Computed values

N12 gives CdAg2GeS4 (space group I-42m) a theoretical smallest direct gap of 0.803 eV. When CdAg2GeS4 (Pna21) is measured, the band gap is 2.32 eV (UV/vis/NIR diffuse reflectance).